DFT results

Crystal & Space group & Case & measured & Functional & Remark & Result \\
\hline
BaNb$_{2}$O$_{6}$ & No. 55 & - & - & r²SCAN+rVV10 & - & E$_{f}$ -3.17 eV/atom \\
Hf$_{3}$Zr$_{6}$N & No. 36 & (1 1 0) surface, 8.3 Å thick film & - & DFT-PBEsol & - & surface energy 1.89 J/m^2 \\
Pt$_{4}$Au$_{5}$ & No. 139 & neutral $\mathrm{Va_{Au}}$ (next to 6 Au and 6 Pt), 27 atoms per supercell & - & DFT-r2SCAN & - & mean outward relaxation of the nearest neighbours around the defect -0.058 Å; largest host-atom relaxation distance 0.152 Å \\
Na4MgGe2Se6 & C2 & K substituting for Na (site 4 of 4), 1 in 8 & - & DFT-HSE06 & doubtful: it includes the strain energy of another functional's geometry & energy of substitution 0.03 eV \\
MgInBi & No. 216 & (1 1 0) surface, 5.0 Å thick film & - & DFT-r2SCAN & - & mean NN distance 2.939 Å; slab thickness d between the centres of the outermost atoms 3.420 Å; shortest interatomic distance 2.866 Å \\
Hf$_{2}$NbS$_{3}$Te$_{3}$ & No. 156 & neutral $\mathrm{Va_{Hf}}$ (next to 6 S), 36-atom cell, chemical potentials of the pure elements & - & DFT (LDA) & doubtful: it includes the strain energy of another functional's geometry & E$_{form}$ 8.24 eV \\
Nb$_{3}$Ru & No. 223 & neutral $\mathrm{C_{i}}$, 32 atoms per supercell & - & DFT-r2SCAN & - & average DOS within approximately ±0.4 eV of the Fermi level 0.690 states/eV per atom \\
Ti$_{2}$PdZn & No. 216 & $\mathrm{Ga_{Zn}}$, site fraction 1/8 & - & PET-OMat-S (machine-learned potential) & - & energy of substitution -0.46 eV \\
BaPtZn & P63/mmc & Sr substituting for Ba, 1 in 8 & - & DFT-PBEsol & - & energy of substitution -0.08 eV \\
AlB2-type ZrB2 & P6/mmm & Cu substituting for Zr, 12.5% Cu & - & DFT-PBEsol & - & average DOS within approximately ±0.4 eV of the Fermi level 0.169 states/eV per atom \\
Al$_{2}$V$_{2}$O$_{7}$ & No. 15 & (0 0 1) surface, 14.5 Å thick film & - & DFT-PBEsol & - & magnetization M 0.18 Bohr magnetons per atom \\
GaS & No. 166 & $\mathrm{Cd_{Ga}}$, site fraction 1/14 & - & r²SCAN+rVV10 & doubtful: it includes the strain energy of another functional's geometry & energy of substitution 1.31 eV \\
Ir$_{2}$RhAl$_{8}$ & No. 71 & (0 0 1) surface, 17.1 Å thick film & - & DFT-r2SCAN & - & WF 4.69 eV \\
ThOI$_{2}$ & No. 160 & two-dimensional crystal, 1 layer thick & - & HSE12 & - & calculated E$_{g}$^dir 2.865 eV \\
Pt5NiAs & Pmmm & P substituting for As, 1 in 4 & - & DFT-HSE06 & - & total spin moment per cell 0.000 Bohr magnetons \\
Sn$_{5}$Ge$_{7}$Si$_{4}$ & No. 156 & - & - & PBEsol+D3 & - & calculated occupied-unoccupied gap 0.000 eV \\
AgCu2BiSe4 & Fmm2 & - & - & DFT-HSE06 & - & V/N 25.2 Å3/atom \\
Zr2TiNi & P4mm & (110) surface, 8.7 Å film & - & DFT-PBEsol & - & calculated E$_{g}$ 0.00 eV \\
baddeleyite (ZrO$_{2}$) & - & $\mathrm{Ge_{O}}$ (3-fold site), site fraction 1/16 & - & AM05 & doubtful: it includes the strain energy of another functional's geometry & energy of substitution 9.06 eV \\
Be$_{2}$Zn$_{2}$TeSe$_{3}$ & No. 6 & - & - & DFT-PBEsol & - & low-frequency dielectric constant 9.4 \\
Gd$_{2}$Cl$_{3}$ & No. 12 & neutral $\mathrm{Va_{Gd}}$ (5-fold site), 30 atoms per supercell & - & DFT-PBEsol & - & calculated occupied-unoccupied gap 0.000 eV \\
Rh4Al3GaGe2 & Cm & - & - & DFT-PBEsol & - & E$_{f}$ -0.65 eV/atom \\
A-site-ordered spinel CuGaCr$_{4}$S$_{8}$ & - & - & ordered moment = 2.47 μB (for Cr, 2 K, powder neutron diffraction) & Hartree-Fock & not the ground state & maximum atom-resolved spin moment 3.168 Bohr magnetons \\
hexagonal YGaO$_{3}$ & No. 185 & $\mathrm{Sr_{Y}}$ (site 1 of 2), site fraction 1/6 & - & DFT-r2SCAN & - & unit cell dimension a 6.101 Å; lattice parameter c 11.73 Å; avg. dopant–NN distance (7 neighbors) 2.490 Å; change in average atomic volume 2.506 % \\
Pb2Cd2SSe3 & P1 & neutral O interstitial, 32-atom cell, from the pure elements & - & DFT-PBEsol & - & E$_{form}$ -0.32 eV \\
La$_{14}$InSn & No. 123 & neutral $\mathrm{Va_{La}}$ (site 5 of 5), 32 atoms per supercell & - & DFT-r2SCAN & - & mean outward relaxation of the nearest neighbours around the defect -0.086 Å; largest host-atom relaxation distance 0.494 Å \\
Pd5Au7 & - & (100) film, about 13 Å thick ({10-12} on the underlying hexagonal axes), with Ni for the outermost Au & - & HISS & - & average DOS within approximately ±0.2 eV of the Fermi level 0.255 states/eV per atom; spin polarization around the Fermi energy -3.86 %; maximum atom-resolved spin moment 1.005 Bohr magnetons \\
BaAg$_{4}$Sb$_{2}$ & No. 136 & (1 0 0) surface, 12.7 Å thick film & - & DFT-r2SCAN & - & average DOS within approximately ±0.2 eV of the Fermi level 0.268 states/eV per atom \\
CaMg$_{2}$P$_{2}$O$_{8}$ & No. 147 & (10$\bar{1}$1) surface, 3.8 Å thick film & - & HISS & - & valence band maximum below the vacuum level 9.08 eV \\
BeCd$_{3}$S$_{4}$ & No. 121 & $\mathrm{Hg_{Cd}}$ (site 2 of 2), site fraction 1/12 & - & TM & - & calculated maximum bandgap in the neighbourhood of the Fermi energy 1.647 eV; calculated occupied-unoccupied gap 1.647 eV \\
Ti$_{3}$SnO$_{8}$ & No. 3 & $\mathrm{P_{O}}$ (site 2 of 4), site fraction 1/16 & - & DFT-PBEsol & - & energy of substitution 6.44 eV \\
Sn$_{2}$S$_{3}$Te & - & $\mathrm{Nb_{Sn}}$ (next to 4 S and 2 Te) in a sheet, site fraction 1/12 & - & DFT-PBEsol & - & calculated maximum bandgap in the neighbourhood of the Fermi energy 0.295 eV; calculated occupied-unoccupied gap 0.000 eV \\